{"compound": "Ba2GdInTe5", "space_group": "Cmc2_1", "experiment": "a = 4.501, b = 20.064, c = 14.078 Å (153 K, diffraction, on the paper's own axes)", "method": "LAK", "unit-cell parameter a [angstrom]": 4.648, "b-axis length [angstrom]": 20.946, "unit-cell edge length c [angstrom]": 14.602}
{"compound": "Ba4Ga4SnSe12", "space_group": "P-42_1c", "experiment": "a = 13.607, c = 6.51 Å (153 K, diffraction)", "method": "r²SCAN", "unit-cell parameter a [angstrom]": 13.782, "unit-cell edge length c [angstrom]": 6.539}
{"compound": "BSb", "space_group": "F-43m", "method": "GGA-PBEsol", "unit-cell parameter a [angstrom]": 5.222}
{"compound": "TiNiSb", "space_group": "F-43m", "experiment": "a = 5.878 Å (diffraction)", "method": "GGA-PBE", "unit-cell parameter a [angstrom]": 5.953}
{"compound": "NaMnF3", "space_group": "Pnma", "experiment": "a = 5.747, b = 8.004, c = 5.548 Å (diffraction, on the paper's own axes)", "method": "AM05", "unit-cell parameter a [angstrom]": 5.765, "b-axis length [angstrom]": 8.022, "unit-cell edge length c [angstrom]": 5.558}
{"compound": "ZnO", "experiment": "a = 3.249, c = 5.205 Å (wurtzite)", "method": "GGA-PBE", "unit-cell parameter a [angstrom]": 3.282, "unit-cell edge length c [angstrom]": 5.298}
{"compound": "Na2SrGeS4", "space_group": "R3c", "experiment": "a = 23.543, c = 6.946 Å (296 K, diffraction)", "method": "r2SCAN0", "unit-cell parameter a [angstrom]": 23.620, "unit-cell edge length c [angstrom]": 6.924}
{"compound": "LiGaO2", "space_group": "Pna21", "experiment": "a = 5.406, b = 6.38, c = 5.013 Å (beta, orthorhombic, Pna2_1 setting, X-ray powder diffraction, on the paper's own axes)", "method": "LAK", "unit-cell parameter a [angstrom]": 5.441, "b-axis length [angstrom]": 6.380, "unit-cell edge length c [angstrom]": 5.049}
{"compound": "orthorhombic K2SO4", "experiment": "a = 7.456, b = 5.776, c = 10.08 Å (diffraction, on the paper's own axes)", "method": "HSE", "unit-cell parameter a [angstrom]": 7.524, "b-axis length [angstrom]": 5.824, "unit-cell edge length c [angstrom]": 10.169}
{"compound": "RbOs2O6", "space_group": "Fd-3m", "experiment": "a = 10.114 Å (β-pyrochlore)", "method": "rev-vdW-DF2", "unit-cell parameter a [angstrom]": 10.159}
{"compound": "Cs2AgF4", "space_group": "Cmce", "method": "vdW-DF3-opt2", "unit-cell parameter a [angstrom]": 14.365, "b-axis length [angstrom]": 6.375, "unit-cell edge length c [angstrom]": 6.374}
{"compound": "NaCrSi2O6", "space_group": "C2/c", "experiment": "a = 9.567, b = 8.695, c = 5.263 Å (10 K, neutron powder diffraction, on the paper's own axes)", "method": "GGA-PBE", "unit-cell parameter a [angstrom]": 9.717, "b-axis length [angstrom]": 8.791, "unit-cell edge length c [angstrom]": 5.330, "unit-cell angle β [deg]": 107.72}
{"compound": "WCl4", "space_group": "C2/m", "experiment": "a = 11.782, b = 6.475, c = 8.062 Å (single crystal, single-crystal X-ray diffraction, on the paper's own axes)", "method": "r²SCAN", "unit-cell parameter a [angstrom]": 12.199, "b-axis length [angstrom]": 6.465, "unit-cell edge length c [angstrom]": 8.307, "unit-cell angle β [deg]": 130.83}
{"compound": "tetragonal KBH4", "experiment": "a = 4.7, c = 6.598 Å (10 K, X-ray powder diffraction)", "method": "B3LYP", "unit-cell parameter a [angstrom]": 4.765, "unit-cell edge length c [angstrom]": 6.679}
{"compound": "stibnite Sb2S3", "space_group": "Pnma", "experiment": "a = 11.32, b = 3.833, c = 11.233 Å (diffraction, on the paper's own axes)", "method": "r2SCAN-L", "unit-cell parameter a [angstrom]": 11.846, "b-axis length [angstrom]": 3.845, "unit-cell edge length c [angstrom]": 11.415}
{"compound": "rock-salt LaSe", "space_group": "Fm-3m", "experiment": "a = 6.066 Å (NaCl type)", "method": "BEEF-vdW", "unit-cell parameter a [angstrom]": 6.139}